Simulation summary

- ordered In$_{0.5}$Ga$_{0.5}$P [P3m1], ε$_{biax}$ = -4.5% in the (0001) plane, all other strains zero: GFN1-xTB (tight binding) energy relative to the unstrained cell 55.53 meV/atom, mean in-plane stress, positive in tension -9.071 GPa
- Ga1 S1 Te1 Tl1 [Fmmm]: GGA-PBEsol formation energy -0.05 eV/atom
- copper chromium titanium sulfide CuCrTiS$_{4}$ [Imma]: r²SCAN lattice constant a 6.976 Å, lattice constant b 7.092 Å, lattice constant c 9.910 Å, density 3.952 g/cm³, mean distance to the nearest neighbour 2.303 Å, shortest distance from Cu to its first shell of neighbours 2.256 Å; vs experiment: CuCrTiS4 (spinel, Fd-3m): density = 3.93 g/cm³ (X-ray density)
- magnesium cadmium zinc oxide MgCdZnO$_{3}$ [P3m1], +1% biaxial strain parallel to (11-20): SevenNet-0 (machine-learned potential) energy relative to the unstrained cell 1.655 meV/atom, mean in-plane stress, positive in tension 2.364 GPa
- Lu2MnO4 [P4/ncc]: r²SCAN largest spin moment on one atom 4.320 μB
- chalcopyrite MgSiN2 [I-42d], at 2.5 GPa: GGA-PBE lattice constant a 4.608 Å, lattice constant c 8.019 Å, density 3.137 g/cm³, mean distance to the nearest neighbour 1.841 Å, shortest distance from Si to its first shell of neighbours 1.757 Å, longest distance from Si to its first shell of neighbours 1.757 Å; vs experiment: MgSiN2 (Pna21) at ambient pressure: density = 3.12 g/cm³ (X-ray density, X-ray powder diffraction)
- Nb4P2O [P-6m2], at 8 GPa: GGA-PBEsol volume 14.8 Å³/atom
- 2H-CuAlO$_{2}$: HSEsol calculated smallest direct gap 4.008 eV
- Cd2 Hg2 O3 S1 [P4/mmm]: GGA-PBE density of states within about 0.2 eV of the Fermi level 0.144 states/eV per atom
- ordered Ge$_{0.2}$Si$_{0.8}$C [I-4], -3% strain applied along the [110] axis: PET-MAD-S 1.6+D3(BJ) (machine-learned potential) energy relative to the unstrained cell 10.88 meV/atom, uniaxial stress, positive in tension -11.01 GPa
- tungsten hafnium sulfide WHfS$_{4}$ [P-6m2], -1.6% biaxial strain parallel to (0001): rev-vdW-DF2 lattice constant a 3.283 Å, lattice constant c 12.37 Å, density 7.056 g/cm³, mean distance to the nearest neighbour 2.471 Å, shortest distance from W to its first shell of neighbours 2.441 Å, longest distance from W to its first shell of neighbours 2.441 Å
- Mo1 S3 Se1 Ti1 [P3m1], +1.5% biaxial strain parallel to (0001): GFN1-xTB (tight binding) (remark: doubtful: it relaxed to a cell whose proportions differ from the given one's by over 8%) volume 18.5 Å³/atom
- 14H-SiC, +1% biaxial strain parallel to (10-10): CHGNet 0.3.0 (machine-learned potential) energy relative to the unstrained cell 1.667 meV/atom, mean in-plane stress, positive in tension 2.806 GPa
- C1 F1 K1 O3 Zn1 [P-6m2]: SevenNet-l3i5 (machine-learned potential) formation energy -1.73 eV/atom
- Cu2 O4 Si1 Zn1 [P-3m1]: MACE-MPA-0 (machine-learned potential) bulk modulus 134 GPa
- strontium calcium titanium oxide SrCaTi$_{2}$O$_{6}$ [Fm-3m]: GGA-PBEsol shear modulus (Hill average) 114.3 GPa, Young's modulus (Hill average) 285.1 GPa, elastic constant C11 359.7 GPa, elastic constant C12 102.6 GPa, elastic constant C44 105.7 GPa
- titanium iridium oxide TiIrO$_{4}$ [P2$_{1}$/c], uniaxial [001] strain of -1.5%, laterally clamped: GGA-PBE density of states within about 0.4 eV of the Fermi level 0.381 states/eV per atom, energy relative to the unstrained cell 2.611 meV/atom, uniaxial stress, positive in tension -5.459 GPa
- scandium tantalum niobium oxide Sc$_{2}$TaNbO$_{8}$ [C2]: MACE-MPA-0 (machine-learned potential) bulk modulus 145 GPa
- rock-salt SrTe [Fm-3m], +0.8% biaxial strain in the (001) plane: GGA-PBEsol (remark: without LO-TO splitting) highest zone-center phonon frequency 126 cm-1
- Ge1 S1, ultrathin sheet, uniaxial strain of +1.5% parallel to the shortest primitive vector, no Poisson relaxation: HSE06@PBE ionization energy 5.60 eV
- Ta3NiSi4 [Pm]: GGA-PBEsol volume 14.4 Å³/atom
- hafnium tungsten nitride HfW$_{2}$N$_{3}$ [P-3m1]: MACE-MPA-0 (machine-learned potential) (remark: doubtful: it relaxed to a cell whose proportions differ from the given one's by over 8%) formation energy -0.57 eV/atom
- Pb2SSe, sheet, +2% uniaxial strain in its plane, at right angles to a shortest lattice vector, other dimensions held: r²SCAN (remark: doubtful) electron affinity 2.75 eV
- titanium oxide TiO$_{2}$ [Pnma]: GGA-PBE energy relative to the C2/m structure 12.43 meV/atom
- barium lead copper oxide BaPbCuO$_{3}$ [Imm2], under 2.5 GPa: GGA-PBEsol volume 15.6 Å³/atom
- B2 N1 P1 [P-6m2], under 1.5 GPa: GFN1-xTB (tight binding) (remark: doubtful: it relaxed to a cell whose proportions differ from the given one's by over 8%) volume 12.3 Å³/atom
- indium copper oxide InCu$_{3}$O$_{2}$ [R-3m], under 5 GPa: GGA-PBEsol volume 14.3 Å³/atom
- zirconium indium aluminum nitride Zr$_{4}$InAlN$_{2}$ [P-6m2], -1% biaxial strain parallel to (0001): PET-OMAD-S (machine-learned potential) energy relative to the unstrained cell 2.726 meV/atom, mean in-plane stress, positive in tension -2.680 GPa
- Al4B4N4As3P [P-6m2], +1.5% biaxial strain in the (0001) plane: PBE+D3(BJ) strain normal to the (0001) plane -0.203 %
- Al4TeSeS2, sheet: BLYP hole mass (harmonic mean over directions) 0.287 m_e
- cadmium tin oxide CdSnO$_{2}$ [P4mm]: PBE+D3 calculated smallest direct gap 1.109 eV
- CdGeAs2 [Aem2], +1.6% biaxial strain in the (100) plane: HSE calculated band gap 0.00 eV; vs experiment: unstrained CdGeAs2 (I-42d): band gap = 0.57 eV